Computed values

We ran DFT (PBE) on rock-salt RbH (Fm-3m) and found that its electron effective mass m* is 0.49 m_e.
We ran TPSS on tetragonal BeBa2N2 (#139) (remark: doubtful) and found that its electron effective mass m* is 0.46 m_e.
When zinc-blende BP (+1.6% [001] uniaxial strain) is calculated with GFN1-xTB (tight binding), the electron effective mass m* is 0.53 m_e. When unstrained BP (zincblende, F-43m) is measured, the electron mass is 0.67 m_e (300 K).
When cassiterite (SnO2) ((001) in-plane biaxial strain of +2.25%) is calculated with mBJ, the electron effective mass m* is 0.29 m_e. Measurements on unstrained SnO2 (P42/mnm) find an electron mass of 0.3 m_e (density-of-states).
When cubic Cu2O (#224) is calculated with MS2, the electron effective mass m* is 0.99 m_e. In the lab, Cu2O (Pn-3m) shows an electron mass of 0.99 m_e (cuprite).
When zinc-blende ZnSe (F-43m) (+0.75% biaxial strain in the (001) plane) is calculated with DFT (PBE), the electron effective mass m* is 0.10 m_e. When unstrained ZnSe (F-43m) is measured, the electron mass is 0.17 m_e.
We ran WC on rhombohedral ordered Sc0.5Ga0.5N (#166) and found that its electron effective mass m* is 0.49 m_e.
When rock-salt CaS is calculated with DFT (PBE), the electron effective mass m* is 0.42 m_e.
When B3P2Sb (I-4m2) is calculated with TASK (remark: doubtful), the electron effective mass m* is 0.31 m_e.
When rutile HfO2 (P42/mnm) is calculated with DFT (PBEsol), the electron effective mass m* is 0.74 m_e.
When rhombohedral BeK4Sb2 (#166) is calculated with SCAN, the electron effective mass m* is 0.27 m_e.
We ran mBJ on zinc-blende CdTe (F-43m) (+1% biaxial strain in the (001) plane) and found that its electron effective mass m* is 0.14 m_e. When unstrained CdTe (zincblende, F-43m) is measured, the electron mass is 0.11 m_e (300 K).